CH3SiNO [Pnma] (at a pressure of 4 GPa) was studied in r2SCAN+D3(BJ) (remark: without LO-TO splitting), where its highest optical phonon frequency at Γ equals 2385 cm^-1.
Nb2O5 [P-1] was studied in HSE06+D3, where its V/N equals 13.2 Å³ per atom. As measured, Nb2O5 (C2/c) has a volume of 11.91 Å³/atom (diffraction).